{"compound": "In3Cr5O12", "space_group": "R3", "method": "r2SCAN+U", "site magnetic moment (max.) [μB]": 2.47, "μ_0M_s [T]": 0.78, "E(lowest non-FM order) − E(FM) [meV per magnetic atom]": 0.7}
{"compound": "Na2NiF6", "space_group": "Fm-3m, #225", "system": "temperature: 300", "method": "self-consistent phonons (a learned potential corrected by PBEsol, on DFT's structure as the potential relaxed it when warm)", "minimum static SCPH frequency in the superlattice at 300 K with a PBEsol-corrected potential [1/cm]": -64, "lowest static phonon frequency among modes that double the unit cell at 300 K from SCPH using a potential corrected to PBEsol [1/cm]": -64, "static frequency of the lowest zone-center optical phonon at 300 K (SCPH, PBEsol-corrected potential) [1/cm]": -64, "anharmonicity measure σ^A at 300 K (SCPH, structure relaxed with a PBEsol-corrected MLIP)": 0.40, "SCPH volume V at T = 300 K using an interatomic potential corrected to PBEsol [Å3/atom]": 12.69}
{"compound": "ordered K0.5Na0.5Cl", "space_group": "R-3m, #166", "method": "HSE", "calculated band gap [eV]": 6.54}
{"compound": "KBrO3", "space_group": "R3m, #160", "expt.": "refractive index = 1.678 (powder, at 589 nm, in the basal plane, grain immersion)", "method": "r2SCAN, of the electrons alone, at long wavelengths", "optical refractive index": 1.660, "Δn": 0.133}
{"compound": "CrCoPt2", "space_group": "P4/mmm, #123", "expt.": "volume = 13.66 Å³/atom (diffraction)", "method": "GGA-PBE", "volume [Å3/atom]": 13.8}
{"compound": "β-K2CO3", "expt.": "K2CO3 (monoclinic): refractive index = 1.426 (at 589 nm, lower of two listed indices)", "method": "r2SCAN, of the electrons alone, at long wavelengths", "optical refractive index": 1.514, "Δn": 0.123}
{"compound": "K2SrCdSb2", "space_group": "Pmc21, #26", "method": "r2SCAN+rVV10", "volume [Å3/atom]": 33.1}
{"compound": "TiTaRu2", "space_group": "Fm-3m, #225", "method": "isotropic Eliashberg theory in r2SCAN", "superconducting critical temperature T_c (isotropic Migdal–Eliashberg, r2SCAN) [K]": 6.7}
{"compound": "B2 SnSb", "method": "r²SCAN", "E_form [eV per atom]": 0.27}
{"compound": "Sr2H3I", "space_group": "P-3m1", "method": "r²SCAN", "pressure coefficient of the mean refractive index [10⁻³ per GPa]": 15.57, "maximum stress-optic coefficient [per TPa]": 15.55, "highest AO figure of merit for longitudinal acoustic waves [10⁻¹⁵ s³/kg]": 11.3}
{"compound": "TiVH4", "space_group": "P4/mmm", "method": "r²SCAN", "volume [Å3/atom]": 6.9}
{"compound": "HgPtSeS", "space_group": "P21, #4", "method": "HSE06 with spin-orbit coupling", "calculated band gap [eV]": 1.71}
{"compound": "GeS2", "space_group": "Ibam, #72", "method": "r2SCAN+rVV10 with independent particles and HSE06's gap", "ε_∞ (IPA)": 4.82, "constringence": 19.6, "polarization anisotropy of the absorption onset [eV]": 0.14, "theoretical maximum solar cell efficiency for a film 500 nm thick [%]": 0.6, "absorption coefficient at 589 nm [per μm]": 0.00}
{"compound": "Y3Co", "space_group": "Pnma", "method": "r²SCAN", "theoretical density [g/cc]": 5.12, "energy relative to competing phases [meV per atom]": 28, "E_coh [eV per atom]": 4.30, "DOS at the Fermi level [per eV per atom]": 0.98}
{"compound": "Ca2Ge", "space_group": "P63/mmc, #194", "method": "r2SCAN+rVV10, for the best-conducting or the mean polarisation", "photon energy for an interband contribution of 1 to the imaginary permittivity (light polarized along the best-conducting direction or polarization-averaged) [eV]": 0.35}
{"compound": "NaSbTeO6", "space_group": "P312, #149", "system": "temperature: 300", "method": "GGA-PBEsol", "maximum directional κ_lat at T = 300 K from the phonon BTE with PBEsol force constants [W/(m K)]": 13.37, "smallest principal value of the PBEsol BTE lattice thermal conductivity tensor at 300 K [W/(m K)]": 1.52, "max/min anisotropy ratio of κ_lat at 300 K from Boltzmann transport calculations using the PBEsol functional": 8.81, "PBEsol-BTE mean phonon thermal conductivity at 300 K neglecting phonon-isotope scattering [W/(m K)]": 9.53, "mean relative phonon linewidth at 300 K (BTE, PBEsol) [%]": 1.7, "ratio of off-diagonal to total phonon thermal conductivity at 300 K in a PBEsol BTE calculation [%]": 2}
{"compound": "Ca4IrN3", "space_group": "Amm2", "method": "r2SCAN+rVV10", "E_form [eV per atom]": -0.85}
{"compound": "Si2OI2", "space_group": "C2/m, #12", "method": "r2SCAN+D4", "E_form [eV per atom]": -0.96}
{"compound": "KMoO3", "space_group": "Pm-3m, #221", "system": "wavelength: 633, thickness: 10", "method": "PBEsol, for the best-conducting or the mean polarisation", "lowest plasmon energy ħω_p (highest-conductivity or averaged polarization) [eV]": 2.07}
{"compound": "LiTlO2", "space_group": "R-3m, #166", "method": "HSE", "calculated band gap [eV]": 2.03}
{"compound": "BaCu2P2", "space_group": "I4/mmm", "method": "rev-vdW-DF2", "net magnetization [μB per atom]": 0.00}
{"compound": "Ba2Au", "space_group": "Pnma, #62", "method": "r²SCAN", "theoretical density [g/cc]": 6.53, "energy relative to competing phases [meV per atom]": 45, "E_coh [eV per atom]": 3.02, "DOS at the Fermi level [per eV per atom]": 1.14}
{"compound": "YZn2In", "space_group": "Fm-3m", "method": "r²SCAN", "net magnetization [μB per atom]": 0.00}
{"compound": "RaBa3Nb4O14", "space_group": "P21, #4", "method": "r²SCAN", "E_form [eV per atom]": -3.15}